* GeO2 (germanium(IV) oxide) (C2221): PET-OMat-S (machine-learned potential) (remark: without LO-TO splitting) highest Γ-point phonon frequency 1008 cm^-1 [lab value: GeO2 (rutile-type, P42/mnm): highest zone-centre phonon 873 cm⁻¹ (300 K, micro-Raman spectroscopy)]
* In5Cl9 (R-3c), under an applied pressure of 3 GPa: PBEsol computed direct gap E_g,dir 2.321 eV
* SrAl2ZrO6 (R32): PBEsol computed direct gap E_g,dir 3.599 eV
* Janus SnSSe (P3m1): GW (G₀W₀@PBE) computed bandgap energy 1.36 eV [lab value: SnSSe (alloy, P-3m1): band gap 1.59 eV (nanostructure, diffuse reflectance)]